Simulation summary

At the MACE-MPA-0 (machine-learned potential) level, monoclinic Al4SbN3 in Cm, no. 8 shows a volume of 15 Å³ per atom.

According to GGA-PBE, LiCaAlF6 in P-31c has a volume of 12 Å³ per atom. In the lab, LiCaAlF6 (P-31c) shows a volume of 11.63 Å³/atom (diffraction).